UBi (Fm-3m): theory against experiment

### Density
| source | value | notes |
|---|---|---|
| GGA-PBEsol | 12.19 g/cm³ | calculated |
| experiment | 11.52 g/cm³ | sodium chloride structure |

### Volume
| source | value | notes |
|---|---|---|
| PET-OMat-S (machine-learned potential) | 32.64 Å³/atom | calculated |
| GGA-PBEsol | 30.4 Å³/atom | calculated |
| HISS | 35.29 Å³/atom | calculated |
| r2SCAN meta-GGA | 34.53 Å³/atom | calculated |
| SevenNet-l3i5 (machine-learned potential) | 32.23 Å³/atom | calculated |
| DFT-LDA | 29.6 Å³/atom | calculated |
| HSE06 hybrid DFT | 34.61 Å³/atom | calculated |
| experiment | 32.22 Å³/atom | diffraction |

### Lattice constant a
| source | value | notes |
|---|---|---|
| GGA-PBEsol | 6.242 Å | calculated |
| experiment | 6.36 Å | NaCl type, x-ray diffraction |